{"compound": "inverse Heusler Mn2CoGe", "space_group": "F-43m", "system": "+0.5% uniaxial strain along [001]", "method": "LDA", "net moment [μB/atom]": 0.75, "experiment": "unstrained Mn2CoGe (F-43m): saturation moment per atom 0.7475 μB (polycrystal, 5 K, SQUID)"}
{"compound": "CoZnOS", "space_group": "P3m1", "method": "PBE", "net moment [μB/atom]": 0.74}
{"compound": "Al1 Ga1 Mn2", "space_group": "Pmmm, #47", "system": "ferromagnetic (100) planes stacked antiferromagnetically", "method": "r²SCAN", "net moment [μB/atom]": 0.00}
{"compound": "As1 Fe1 Pt1", "space_group": "P-62m, #189", "method": "PBE", "net moment [μB/atom]": 0.96}
{"compound": "Co3Cu2", "space_group": "C2/m", "system": "+1.6% biaxial strain in the (100) plane", "method": "PBE", "net moment [μB/atom]": 0.98}
{"compound": "Co1 Fe2", "space_group": "Fmmm, #69", "system": "-1% biaxial strain parallel to (001)", "method": "PBE", "net moment [μB/atom]": 2.29}
{"compound": "Co1 Pt1", "space_group": "Pm-3m, #221", "method": "LAK", "net moment [μB/atom]": 1.26, "experiment": "Co1 Pt1 (P4/mmm): saturation moment per atom 1.2 μB (magnetization)"}
{"compound": "Hf1 Mn6 Sn6", "space_group": "P6/mmm, #191", "system": "-0.75% biaxial strain parallel to (0001)", "method": "WC", "net moment [μB/atom]": 1.02}
{"compound": "Mn1 Sn4 Ti1", "space_group": "P6_222, #180", "method": "PBE", "net moment [μB/atom]": 0.42}
{"compound": "CrSe2", "space_group": "P-3m1", "method": "rev-vdW-DF2", "net moment [μB/atom]": 0.73}
{"compound": "MgCr2O4", "space_group": "I41/amd", "method": "mBJ", "net moment [μB/atom]": 0.00}
{"compound": "Al1 Fe2 La1 O6", "space_group": "R3, #146", "method": "r²SCAN0", "net moment [μB/atom]": 0.00}
{"compound": "Cu2Zn3O5", "space_group": "Imm2", "method": "PBE", "net moment [μB/atom]": 0.19}
{"compound": "Lu1 Mn2 O6 Sc1", "space_group": "P-3m1, #164", "method": "LDA", "net moment [μB/atom]": 0.74}
{"compound": "Co1 Ni1 Pt2", "space_group": "Cmmm, #65", "method": "PBE", "remark": "not the ground state", "net moment [μB/atom]": 0.00}
{"compound": "Fe4 Hf1 Y1", "space_group": "F-43m, #216", "method": "LDA", "net moment [μB/atom]": 0.94}